Computed values

[DFT (LDA)] Pb2AlNbO6 (space group Pmm2), (001) in-plane biaxial strain of -1.5% (remark: doubtful): strain energy = 5.822 meV/atom
[DFT (r2SCAN)] CSi7 (space group Amm2): unit cell dimension a = 3.646 Å, cell length b = 7.357 Å, lattice constant c = 10.39 Å, density ρ = 2.486 g/cm3, average distance from each atom to its closest neighbor = 2.143 Å, shortest center-to-vertex distance in the C coordination polyhedron = 1.994 Å
[PW91] CuCoSeTe, nanosheet, at the lattice parameters of FeCoSeTe: net magnetic moment μ = 0.6 μB/atom
[DFT-PBE] LaTiO2S (space group P4/mmm), at 6 GPa: average DOS within approximately ±0.2 eV of the Fermi level = 0.373 states/eV per atom
[DFT (LDA)] Sr2ZnMoO6 (space group Fm-3m), +2% uniaxial strain along [001], other dimensions held: strain energy = 3.282 meV/atom, axial stress under uniaxial loading (tensile positive) = 4.541 GPa
[DFT-PBE] BaHfAsBi (space group R3m): ΔH_f = -0.7 eV/atom
[PBEsol+D3(BJ)] Sr6N2BiAs (space group Fm-3m): computed minimum vertical band gap = 0.238 eV
[DFT (r2SCAN)] KFeSi2O6 (space group C2/c): maximum local spin moment = 4.170 μB
[DFT (r2SCAN)] NbCo2Ni (space group P4/mmm): unit cell dimension a = 3.662 Å, lattice constant c = 3.541 Å, density ρ = 9.424 g/cm3, average distance from each atom to its closest neighbor = 2.547 Å
[revTPSS] TaN (space group P-62m): computed E_g = 0.0 eV; vs experimental value: band gap = 0 eV (ε, hexagonal, a metal, no gap)
[GFN1-xTB (tight binding)] ordered Ge0.5Si2.5N4 (space group Pm), (010) in-plane biaxial strain of -1.5%: computed E_g = 4.3 eV
[DFT (r2SCAN)] Fe4O5 (space group Cmcm) (remark: not the ground state; doubtful: the average over energy may be far from the value at the Fermi level itself, and can even change the other way): average DOS within approximately ±0.4 eV of the Fermi level = 0.341 states/eV per atom, spin polarization near the Fermi level = -97.40 %
[PET-MAD-S 1.6 (machine-learned potential)] WO3 (space group P-42_1m): V/N = 14 Å3/atom; vs experimental value: WO3 (P21/c): volume = 13.24 Å³/atom (diffraction)
[DFT-PBEsol] LiMn3Fe2O8 (space group R3m), pressure: 3 GPa: V/N = 9 Å3/atom
[GLLB-SC] BaAg2ZrTe4 (space group Cmm2), pressure: 4 GPa: computed minimum vertical band gap = 1.654 eV
[PBE+D3(BJ)] LiMo3Te6 (space group P-3m1): ΔH_f = -0.2 eV/atom